Calculated properties

According to DFT-r2SCAN, the (100) surface of Zr3GaO (space group Cmcm) (5.2 Å film) has a mean nearest-neighbour distance of 2.324 Å, a distance between the top and bottom atomic planes of the slab of 3.833 Å and a shortest interatomic distance of 2.191 Å.
At the SevenNet-0 (machine-learned potential) level, SrS2O (space group Aea2) shows a V/N of 24 Å³/atom.
According to DFT-PBEsol, a lithium substitutional on copper in L1₁-ordered PtCu (1 in 16) has a cell parameter a of 2.703 Å, a length of lattice vector c of 12.65 Å, a mean distance between the dopant and its 12 nearest neighbours of 2.669 Å and a ΔV_atom/V_atom of -0.044 %.
According to DFT-PBEsol, a neutral zirconium monovacancy (site 3 of 4) in monoclinic Zr7C2N5 (space group C2/m) (42-atom cell, from the pure elements) has a formation energy E_f of 6.3 eV.
At the r2SCAN+rVV10 level, tetragonal Y2Au2Sn (space group P42/mnm) shows a V/N of 23 Å³/atom.
At the WC level, orthorhombic BeZnS2(100) surface (space group Pna21) (6.2 Å film) shows an ionization potential (IP) of 6.4 eV.
At the DFT-PBEsol level, monoclinic Rb2KAg3C6 (space group C2/m) (remark: doubtful) shows an electron effective mass m* of 0.64 m0.
At the DFT-HSE06 level, a neutral copper monovacancy in orthorhombic CuAlSeTe (space group I212121) (32-atom cell, from the pure elements) (remark: doubtful: it includes the strain energy of another functional's geometry) shows a formation energy E_f of 1.2 eV.
According to HISS, the (001) surface of HfB (space group Cmcm) (8.0 Å film) has a D(E) averaged from about 0.2 eV below to about 0.2 eV above EF of 0.293 states/eV per atom.
At the HSE12+SOC level, neutral calcium on the bismuth site in monoclinic CaRuBi2O8 (space group P2/m) (24-atom cell) shows a D(E) averaged from about 0.4 eV below to about 0.4 eV above EF of 0.106 states/eV per atom.
At the DFT-PBEsol level, hexagonal La3RhNi2Sn3 (space group P-62m) (remark: without LO-TO splitting) shows an ω_max(Γ) of 196 cm^-1.
As measured, BaO2 (I4/mmm) has a = 3.816, c = 6.851 Å (C11, tetragonal). According to DFT-HSE06, tetragonal BaO2 (space group I4/mmm) has a cell parameter a of 3.805 Å and a length of lattice vector c of 6.857 Å.
Experiment gives bulk Sc2S3 (Fddd) a band gap of 2.8 eV. At the HISS level, the (010) surface of Sc2S3 (space group Fddd) (10.3 Å film) shows a calculated min. direct gap of 2.648 eV.
At the DFT-PBEsol level, an arsenic substitutional on indium in NaCl-type InTe (12.5% As) shows a cell parameter a of 6.124 Å, a mean distance between the dopant and its 6 nearest neighbours of 2.985 Å and a ΔV_atom/V_atom of -1.587 %.
According to LAK, tetragonal ordered Hf0.75Zr0.25O2 (space group I-42m) has a calculated electronic band gap of 5.2 eV.
At the DFT-PBEsol level, orthorhombic Y2CoNi3Si2Ge2 (space group I212121) shows a formation enthalpy of -0.8 eV atom⁻¹.
According to HISS, tetragonal IrCoPtAl(110) surface (space group P4mm) (7.8 Å film) has a magnetic moment per atom of 0.6 μB/atom.
At the HISS level, orthorhombic TaIr2 (space group Pnma) shows a D(E) averaged from about 0.4 eV below to about 0.4 eV above EF of 0.296 states/eV per atom.
When bulk ScVO4 (I41/amd) is measured, the optical gap is 3.49 eV (77 K, lowest band of the luminescence excitation spectrum). According to DFT (LDA), scheelite ScVO4(001) surface (5.3 Å film) has a calculated min. direct gap of 3.003 eV.
According to DFT-PBEsol, monoclinic ordered Cd0.8Hg0.2O(100) surface (space group C2/m) (4.8 Å film) has a calculated min. direct gap of 0.362 eV.
According to PET-OMat-S (machine-learned potential), a neutral sulfur monovacancy (site 4 of 4) in monoclinic CsVP2S7 (space group C2) (33-atom cell, from the pure elements) has a formation energy E_f of 1.0 eV.
According to DFT-r2SCAN, a copper substitutional on zinc (site 1 of 2) in monoclinic MgCd3Zn2O6 (space group Pm) (1 in 4) has a ΔE_sub of 2.5 eV.
According to DFT-PBEsol, rhombohedral Na2LiAu3C6 (space group R32) has a formation enthalpy of 0.3 eV atom⁻¹.
At the DFT-r2SCAN level, orthorhombic BaCaPb(001) surface (space group Pnma) (9.6 Å film) shows a mean nearest-neighbour distance of 3.307 Å, a distance between the top and bottom atomic planes of the slab of 8.435 Å and a shortest interatomic distance of 3.184 Å.
According to DFT-HSE06, tetragonal K4AgCl5(100) surface (space group I4) (14.3 Å film) has a surface energy of 0.1 J/m2.
According to DFT-HSE06, neutral copper on the indium site in trigonal Y3Cu2In3 (space group P31m) (24-atom cell, from the pure elements) (remark: doubtful: it includes the strain energy of another functional's geometry) has a formation energy E_f of 0.9 eV.
At the DFT-HSE06 level, monoclinic MgHg2SeTe2 (space group Cm) shows a calculated electronic band gap of 0.8 eV.
According to DFT-r2SCAN, orthorhombic MgHg2Zn2Te5(100) surface (space group Imm2) (4.4 Å film) has a calculated electronic band gap of 1.8 eV.
At the DFT-PBEsol level, rhombohedral K2Na2HgAs2(11-20) surface (space group R-3m) (13.3 Å film) shows a calculated min. direct gap of 0.491 eV.
According to DFT-HSE06, tetragonal ScTiCu4Al2 (space group P4/mmm) has a D(E) averaged from about 0.4 eV below to about 0.4 eV above EF of 0.229 states/eV per atom.
According to r2SCAN+rVV10, Heusler Ni2CuSb(110) surface (6.3 Å film) has a vacuum work function of 4.7 eV.
According to DFT-HSE06, a chlorine substitutional on carbon (site 5 of 6) in trigonal Cr3Ta2NbC6 (space group P3m1) (1 in 24) has a net magnetic moment of the simulation cell (spin only) of 24.69 Bohr magnetons and a maximum local spin moment of 2.216 Bohr magnetons.